Computed values

r2SCAN gives Ba3Lu2O5I2 (I4/mmm) a calculated bandgap energy of 4.11 eV.
r2SCAN gives the (010) surface of MgGa2SiP4 (Pmn21) a surface energy of 0.76 J m⁻².
HSE06 predicts that Ag3AsO4 (P-43n) has a heat of formation of -0.68 eV atom⁻¹. In the lab, Ag3AsO4 (P-43n) shows a formation enthalpy of -0.82175 eV/atom (298.15 K).
r2SCAN gives Na2Pd3Pt3GeSi3 (Cm) a magnetic moment of 0.00 μB per atom.
r2SCAN gives a (100)-oriented surface of La4IrO7 (C2/m) a workfunction of 1.36 eV.
r2SCAN predicts that Ca8In2O11 (C2/m) has a calculated bandgap energy of 2.68 eV.
r2SCAN+U gives CaCu3O4 (Pm-3n) a fully quasiharmonic direction-averaged coefficient of linear thermal expansion at 300 K (r²SCAN+U) of 8.9 10⁻⁶/K and a fraction of the positive contribution to thermal expansion canceled by modes with negative Grüneisen parameters at 300 K (r2SCAN+U) of 0.00 %.
r2SCANh predicts that Bi8Ga14TiRuO36 (P1) has a cell volume per atom of 13.0 Å^3/atom.
r2SCAN predicts that MgZr4Al3C5Bi2 (P-6m2) has a heat of formation of -0.56 eV atom⁻¹.
r2SCAN+rVV10 predicts that MgGa2SnAs4 (I-42m) has a density of 4.87 g/cc, an energy above the lowest-energy combination of other phases of 24 meV/atom and a cohesion energy of 3.35 eV atom⁻¹.
r2SCAN+U gives Mg8TiMo15O32 (C2/m) a shear modulus of 46 GPa and an E of 126 GPa.
HSE06+D3 gives K2SeS4 (C2/m) a cell volume per atom of 26.3 Å^3/atom.
r2SCAN+D4 predicts that r-BN (R3m) has a calculated bandgap energy of 4.69 eV. Experiment gives it an optical gap of 5.95 eV (3-layer polytype, 8 K, micro-photoluminescence).
r2SCAN+rVV10 predicts that W3TeS5 (C2/m) has a density of 7.93 g/cc, an energy above the lowest-energy combination of other phases of 22 meV/atom and a cohesion energy of 5.53 eV atom⁻¹.
r2SCAN predicts that Mg2W3O8 (P63mc) has a cell volume per atom of 11.0 Å^3/atom.
r2SCAN predicts that a (11-20)-oriented surface of LiCa7Mg15GaO24 (P3m1) has a surface energy of 1.53 J m⁻².
r2SCAN gives La2Si2O7 (C2/m) a self-trapping energy E_ST of a hole of 0.87 eV, a depth of the hole polaron level of 2.26 eV and an O-site self-trapped hole (STH) level above the valence band edge of 2.26 eV.
r2SCAN gives a (010)-oriented surface of Mg3(SO4)2(SeO4) (Cmcm) an ionization potential of 8.73 eV.
r2SCAN gives a neutral O vacancy in La2Cu6Ti7TaO24 (R-3) (O-rich) a formation enthalpy of 4.19 eV.
r2SCAN gives Zr2NiGe2PS (P4/nmm) a magnetic moment of 0.00 μB per atom.
r2SCAN gives Ba8Sr7Ca8GdTaMo7O48 (P1) a shear modulus of 57 GPa and an E of 149 GPa.
r2SCAN gives BeAl2SiAs4 (I-4) a heat of formation of -0.44 eV atom⁻¹.
r2SCAN gives MnScN (P4/nmm) a cell volume per atom of 12.4 Å^3/atom.
r2SCAN predicts that FeAlN2 (P3m1) has a shear modulus of 91 GPa and an E of 237 GPa.